Q: What does r²SCAN give for Ga₃P₂Sb (P3m1)?
A: The c33 is 157.8 GPa, the c44 is 40.25 GPa, the Poisson's ratio (Voigt–Reuss–Hill average) is 0.242, the empirical-model Hv is 6.961 GPa, the speed of sound (longitudinal, polycrystalline) is 5.362 km/s and the transverse wave speed cT in a polycrystalline solid is 3.130 km/s.

Task: estimate the GGA-PBEsol result for ordered Cd₀.₅Zn₀.₅S (P3m1).
Answer: c33 128.6 GPa, c44 19.72 GPa, Poisson's ratio (Voigt–Reuss–Hill average) 0.346, speed of sound (longitudinal, polycrystalline) 4.633 km/s, transverse wave speed cT in a polycrystalline solid 2.248 km/s and elastic Debye temperature θD 268.8 K

Task: estimate the GGA-PBE result for tungsten(VI) sulfide (WS₃) (P6/mmm).
Answer: c33 201.9 GPa and c44 17.69 GPa

Q: What does GGA-PBE give for wurtzite magnesium monoxide?
A: The c33 is 127.2 GPa, the c44 is 57.98 GPa, the Poisson's ratio (Voigt–Reuss–Hill average) is 0.317, the speed of sound (longitudinal, polycrystalline) is 7.971 km/s, the transverse wave speed cT in a polycrystalline solid is 4.130 km/s and the elastic Debye temperature θD is 598.2 K.
Measurements on MgO (Fm-3m) find a longitudinal speed of sound of 9.65 km/s (295 K, Voigt-Reuss-Hill average of measured elastic constants) and a Debye temperature of 945 K (300 K, from elastic constants). Measurements on MgO (phase not stated) find a Poisson's ratio of 0.18 (zero pressure). Measurements on MgO (rock salt, Fm-3m) find a transverse speed of sound of 6.046 km/s (298 K, Hill average of single-crystal elastic constants, ultrasonic pulse).

Q: What does rev-vdW-DF2 give for HfSSe (P3m1)?
A: The c33 is 39.20 GPa and the c44 is 11.59 GPa.

Task: estimate the LDA result for PbCaTi₂O₆ (P4/mmm).
Answer: c33 366.5 GPa, c44 99.59 GPa, Poisson's ratio (Voigt–Reuss–Hill average) 0.273, speed of sound (longitudinal, polycrystalline) 7.397 km/s, transverse wave speed cT in a polycrystalline solid 4.136 km/s and elastic Debye temperature θD 609.9 K

Task: estimate the r2SCAN+D3(BJ) result for wurtzite AlN (P63mc).
Answer: c33 387.7 GPa and c44 123.3 GPa
As measured, AlN (P63mc) has a C33 of 389 GPa (wurtzite, 298 K) and a C44 of 125 GPa (wurtzite, 298 K).

Task: estimate the GGA-PBE result for Cu₂ScGaO₄ (P3̄m1).
Answer: c33 391.4 GPa, c44 25.72 GPa, Poisson's ratio (Voigt–Reuss–Hill average) 0.340, speed of sound (longitudinal, polycrystalline) 6.301 km/s, transverse wave speed cT in a polycrystalline solid 3.106 km/s and elastic Debye temperature θD 449.3 K

Task: estimate the GGA-PBE result for CsSnClBr₂ (P4/mmm).
Answer: c33 47.73 GPa and c44 5.77 GPa

Q: What does GFN1-xTB (tight binding) give for NbW3S7Se (P3m1)?
A: The c33 is 86.67 GPa and the c44 is 6.20 GPa.

Task: estimate the optB88-vdW result for GeBrI (P3m1).
Answer: c33 24.41 GPa and c44 7.48 GPa

Q: What does LDA give for Ga3P2As (P3m1)?
A: The c33 is 174.2 GPa and the c44 is 46.31 GPa.

Task: estimate the r²SCAN result for Cu₂InGaO₄ (P3̄m1).
Answer: c33 426.5 GPa, c44 22.72 GPa, Poisson's ratio (Voigt–Reuss–Hill average) 0.363, speed of sound (longitudinal, polycrystalline) 5.831 km/s, transverse wave speed cT in a polycrystalline solid 2.700 km/s and elastic Debye temperature θD 391.9 K

Q: What does GGA-PBE give for InAlO₃ (R3m)?
A: The c33 is 302.9 GPa, the c44 is 101.4 GPa, the Poisson's ratio (Voigt–Reuss–Hill average) is 0.296, the speed of sound (longitudinal, polycrystalline) is 7.280 km/s, the transverse wave speed cT in a polycrystalline solid is 3.918 km/s and the elastic Debye temperature θD is 581.2 K.

Task: estimate the LDA result for wurtzite Si₀.₅Ge₀.₅ (P6₃mc).
Answer: c33 199.9 GPa, c44 46.75 GPa, Poisson's ratio (Voigt–Reuss–Hill average) 0.217, empirical-model Hv 8.943 GPa, speed of sound (longitudinal, polycrystalline) 6.389 km/s and transverse wave speed cT in a polycrystalline solid 3.840 km/s

Task: estimate the r²SCAN result for Li₂CdSiSe₄ (I4̄).
Answer: c33 49.92 GPa and c44 22.97 GPa

Q: What does PBE+D3(BJ) give for antimony(III) sulfide (Sb₂S₃) (R3̄m)?
A: The c33 is 41.23 GPa and the c44 is 23.88 GPa.

Q: What does r2SCAN+D3(BJ) give for AlCu₂InO₄ (P3̄m1)?
A: The c33 is 479.3 GPa, the c44 is 26.16 GPa, the Poisson's ratio (Voigt–Reuss–Hill average) is 0.353, the speed of sound (longitudinal, polycrystalline) is 6.235 km/s, the transverse wave speed cT in a polycrystalline solid is 2.970 km/s and the elastic Debye temperature θD is 439.1 K.

Q: What does LDA give for GaP (P63mc) (on the lattice of GaAs)?
A: The c33 is 134.6 GPa, the c44 is 41.68 GPa, the Poisson's ratio (Voigt–Reuss–Hill average) is 0.132, the speed of sound (longitudinal, polycrystalline) is 5.517 km/s, the transverse wave speed cT in a polycrystalline solid is 3.594 km/s and the elastic Debye temperature θD is 417.4 K.
As measured, unstrained GaP (F-43m) has a Poisson's ratio of 0.31 (single crystal), a longitudinal speed of sound of 6.33 km/s, a transverse speed of sound of 3.75 km/s and a Debye temperature of 446 K (300 K).

Q: What does GGA-PBE give for aluminium oxide (Al₂O₃) (R3̄)?
A: The c33 is 328.9 GPa, the c44 is 88.06 GPa, the Poisson's ratio (Voigt–Reuss–Hill average) is 0.229, the speed of sound (longitudinal, polycrystalline) is 9.810 km/s, the transverse wave speed cT in a polycrystalline solid is 5.817 km/s and the elastic Debye temperature θD is 915.0 K.
When Al2O3 (R-3c) is measured, the longitudinal speed of sound is 10.845 km/s (polycrystal, 298 K, sintered, ultrasonic interference). When Al2O3 (phase not stated) is measured, the Poisson's ratio is 0.233 (polycrystal, 298 K) and the Debye temperature is 986 K. When Al2O3 (α-Al2O3, R-3c) is measured, the transverse speed of sound is 6.336 km/s (300 K, adiabatic, Hill average of single-crystal constants, ultrasonic pulse).

Task: estimate the GGA-PBE result for Cd2ZnS3 (I-4m2).
Answer: c33 77.47 GPa, c44 29.43 GPa, Poisson's ratio (Voigt–Reuss–Hill average) 0.340, speed of sound (longitudinal, polycrystalline) 4.400 km/s, transverse wave speed cT in a polycrystalline solid 2.169 km/s and elastic Debye temperature θD 251.3 K

Task: estimate the LDA result for InAlSb2 (R3m) (on the lattice of GaAlSb2).
Answer: c33 124.9 GPa, c44 22.90 GPa, Poisson's ratio (Voigt–Reuss–Hill average) 0.346, speed of sound (longitudinal, polycrystalline) 4.446 km/s, transverse wave speed cT in a polycrystalline solid 2.155 km/s and elastic Debye temperature θD 237.2 K

Q: What does optB88-vdW give for CdI2-type hafnium(IV) selenide?
A: The c33 is 36.55 GPa and the c44 is 9.63 GPa.

Q: What does GGA-PBEsol give for NaNbSe₂ (P6₃/mmc)?
A: The c33 is 114.4 GPa and the c44 is 36.69 GPa.

Q: What does PBE+D3(BJ) give for InGaTe2 (P-6m2)?
A: The c33 is 32.91 GPa and the c44 is 10.89 GPa.

Task: estimate the r2SCAN+D3(BJ)-ATM result for Cs₂PdC₂ (P3̄m1).
Answer: c33 211.3 GPa, c44 4.37 GPa and Poisson's ratio (Voigt–Reuss–Hill average) 0.330

Task: estimate the GGA-PBE result for tungsten triselenide (WSe₃) (P6/mmm).
Answer: c33 153.0 GPa, c44 12.87 GPa, Poisson's ratio (Voigt–Reuss–Hill average) 0.281, speed of sound (longitudinal, polycrystalline) 4.255 km/s, transverse wave speed cT in a polycrystalline solid 2.350 km/s and elastic Debye temperature θD 243.4 K

Q: What does LDA give for wurtzite zinc(II) sulfide?
A: The c33 is 163.3 GPa, the c44 is 30.20 GPa, the Poisson's ratio (Voigt–Reuss–Hill average) is 0.317, the speed of sound (longitudinal, polycrystalline) is 5.576 km/s, the transverse wave speed cT in a polycrystalline solid is 2.887 km/s and the elastic Debye temperature θD is 363.5 K.
In experiments on it, the C33 is 138 GPa (single crystal, ultrasonic), the C44 is 29 GPa (single crystal, ultrasonic) and the Poisson's ratio is 0.31 (single crystal). In experiments on ZnS (sphalerite, F-43m), the longitudinal speed of sound is 5.38 km/s (isotropic polycrystal average), the transverse speed of sound is 2.56 km/s (mean value for mineral) and the Debye temperature is 341 K (0 K).

Task: estimate the GGA-PBE result for Sr₂PbTiO₆ (P4/mmm).
Answer: c33 251.4 GPa, c44 65.49 GPa, Poisson's ratio (Voigt–Reuss–Hill average) 0.261, speed of sound (longitudinal, polycrystalline) 6.121 km/s, transverse wave speed cT in a polycrystalline solid 3.481 km/s and elastic Debye temperature θD 478.2 K

Q: What does vdW-DF-C09 give for gallium mononitride (GaN) (P6̄m2) (remark: doubtful: it relaxed to a cell whose proportions differ from the given one's by over 8%)?
A: The c33 is 62.89 GPa and the c44 is 24.74 GPa.

Q: What does r²SCAN give for ordered PbSe₀.₅Te₀.₅ (P4/mmm) (1.5 GPa)?
A: The c33 is 137.6 GPa, the c44 is 15.92 GPa, the Poisson's ratio (Voigt–Reuss–Hill average) is 0.266, the speed of sound (longitudinal, polycrystalline) is 3.338 km/s, the transverse wave speed cT in a polycrystalline solid is 1.885 km/s and the elastic Debye temperature θD is 197.9 K.

Task: estimate the GGA-PBE result for w-boron nitride.
Answer: c33 1007 GPa, c44 330.8 GPa, Poisson's ratio (Voigt–Reuss–Hill average) 0.117, empirical-model Hv 57.81 GPa, speed of sound (longitudinal, polycrystalline) 15.98 km/s and transverse wave speed cT in a polycrystalline solid 10.53 km/s
As measured, it has a Knoop hardness of 3400 kgf/mm² (wurtzite), a longitudinal speed of sound of 16000 m/s, or 16 km/s (wurtzite, orientational average, inelastic X-ray scattering) and a transverse speed of sound of 11450 m/s (wurtzite, orientational average, inelastic X-ray scattering). As measured, BN (cubic, F-43m) has a Poisson's ratio of 0.121 (298 K, isotropic aggregate average from single-crystal elastic constants).